Simulation summary

Crystal, Symmetry, Case, Functional, Remark, Result, experiment
Sc3Ir2Sn, P4/mmm, -, GGA-PBEsol, -, mean atomic volume 18.3 Å3/atom, -
Cd1 Mg1 S4 Zn2, Cm, under biaxial strain of +2.4% in the (001) plane, LDA, -, theoretical electronic band gap 1.59 eV, -
Cu1 In1 Sn1, P4/nmm, -, GGA-PBEsol, -, bulk resistivity at room temperature 9.5 μΩ·cm, -
Bi1 Nb1 O4, Cmc21, under biaxial strain of +2% in the (001) plane, PET-OMAD-S (machine-learned potential), -, mean atomic volume 14.2 Å3/atom, unstrained Bi1 Nb1 O4 (P-1): volume = 13.55 Å³/atom (diffraction)
Ba1 In1 Pd1 Sn1, R3m, -, GGA-PBEsol, -, formation energy per atom -0.61 eV/atom, -
Au1 Co1 Hf1 Zn1, F-43m, -, HSE, not the ground state, net magnetization 0.47 μ_B/atom, -
C1 N1 Zr2, P3m1, -, r²SCAN+SOC, -, formation energy per atom -1.55 eV/atom, -
MoCo2, Cmcm, -, HSE, -, DOS near EF (about ±0.2 eV) 0.593 states/eV per atom, -
Pb5SSe3Te, R3m, -, r²SCAN, without LO-TO splitting, maximum zone-center phonon frequency (no LO-TO splitting) 202 cm^-1, -
Co4 Ti3 Zn1, R-3m, -, MACE-MPA-0 (machine-learned potential), -, formation energy per atom -0.40 eV/atom, -
Al1 B1 P2, R3m, "ε_[0001] = +1%, uniaxial", r²SCANh, -, theoretical lowest direct bandgap 2.476 eV; total energy per atom referenced to zero strain 1.349 meV/atom; longitudinal stress in uniaxial tension (+) or compression (−) 2.741 GPa, -
Bi1 Ca1 Na1, F-43m, -, GGA-PBEsol, doubtful, static k value 11.5, -
B1 Ga1 P2, P3m1, "ε_[1-100] = +2%, uniaxial", M06-SX, -, theoretical electronic band gap 0.99 eV, -
Pb4SnS3Te2, Imm2, -, HSE, -, harmonic average of the effective mass of holes over crystal directions 0.139 m₀, -
Al1 Fe1 O3, Amm2, -, HSE, not the ground state; doubtful, B0 170 GPa, -
Ag1 Cu1 Pb1 Se4 Zn1, I-4, -, r²SCAN, -, mean atomic volume 25.5 Å3/atom, -
Pd3 Pt5, R-3m, -, r²SCAN, -, theoretical electronic band gap 0.00 eV, -
Na2PbGeSe4, Cm, -, LDA, -, formation energy per atom -0.67 eV/atom, -
Be1 Te1, P42/mnm, -, r²SCAN, -, mean atomic volume 23.8 Å3/atom, -
Cd1 Co2 O3, P3m1, -, r²SCAN, not the ground state, net magnetization 1.00 μ_B/atom, -
PdP2, C2/c, -2.4% uniaxial strain along [001], GGA-PBEsol, -, total energy per atom referenced to zero strain 9.217 meV/atom; longitudinal stress in uniaxial tension (+) or compression (−) -7.374 GPa, -
Ag1 Br1 I3 Na3, Pm-3m, -, HSE, -, elastic tensor component C44 8.50 GPa; ν_VRH 0.295; polycrystalline P-wave velocity 2.822 km s⁻¹; polycrystalline shear wave velocity 1.521 km s⁻¹; θD from the mean sound velocity 161.0 K, -
Ba2 I1 K1 O6, Fm-3m, -, HSE06+BSE, -, exciton binding energy (lowest direct state) 1.354 eV; n_BSE(589 nm) 1.898, -
O6 Ta2 Zn1, C2, -, GGA-PBEsol, -, polycrystalline shear wave velocity 2.630 km s⁻¹; θD from the mean sound velocity 377.8 K, -